How well do first-principles methods describe K2Re3C2N2Se5 (P21/c)?

### Volume
| source | value | notes |
|---|---|---|
| r2SCAN | 24 Å³/atom | calculated |
| experiment | 23.56 Å³/atom | 293 K, diffraction |